First-principles data

Y2CN2O2 [P6_3/mmc], +0.75% axial strain in the [0001] direction; HSE06; calculated direct band gap 5.150 eV
Ta2NiSi2 [Immm]; r2SCAN; volumetric mass density 11.37 g cm⁻³; mean NN distance 2.407 Å; cell parameter a 3.619 Å; cell parameter along the b axis 5.015 Å; length of lattice vector c 7.672 Å; avg. NN distance at the Ta site (15 neighbors) 2.898 Å
Pt5Cu4 [I4/mmm]; PBEsol; bulk modulus B_0 232 GPa
MgCu4P2 [P4_2/mnm]; HSE06; calculated bandgap energy 0.0 eV
Sn5SSe2Te2 [R-3m]; PBEsol; bulk modulus B_0 53 GPa
Mo4Pt3Rh [Cmm2]; r2SCAN+rVV10 (remark: doubtful: it includes the strain energy of another functional's geometry); enthalpy of formation -0.3 eV atom⁻¹
Sc2HfGa [P4/mmm]; HSE06; volume per atom 21 Å³ per atom
LiPd2Cu9 [P-3m1]; PET-OMat-S (machine-learned potential); v_t (polycrystal) 2.300 km/s; θ_D from elastic constants 330.9 K
MgAg2Te2 [P-3m1]; LDA (VWN); electron band mass 0.05 m_e
TiNb2Ga [P4/mmm]; r2SCAN+SOC; electronic density of states near the Fermi level (within about 0.2 eV) 0.940 states/eV per atom
corundum-type gallium oxide; r2SCAN (remark: without LO-TO splitting); highest Γ-point phonon frequency 700 cm^-1 [experiment: Ga2O3 (corundum, R-3c): highest zone-centre phonon 686.7 cm⁻¹ (film, Raman scattering)]
Ga4In2As5Sb [P3m1]; PET-MAD-S 1.6 (machine-learned potential); bulk modulus B_0 57 GPa
Zr2MoAu [P4/mmm]; PBEsol+DMFT; maximum dynamically screened moment of a d shell in the paramagnetic state 0.103 Bohr magnetons; largest instantaneous d-electron local moment 1.704 Bohr magnetons; QP mass enhancement 1.040
KAgAl2S4 [I-42m]; HSE06; enthalpy of formation -1.0 eV atom⁻¹
PdGa [P213]; PET-OMat-S (machine-learned potential); volume per atom 15 Å³ per atom [experiment: volume 14.68 Å³/atom (295 K, diffraction)]
In3BiSb4O12 [P1]; r2SCAN; ε_∞ (isotropic average) 4.279; orientationally averaged refractive index in the long-wavelength limit 2.069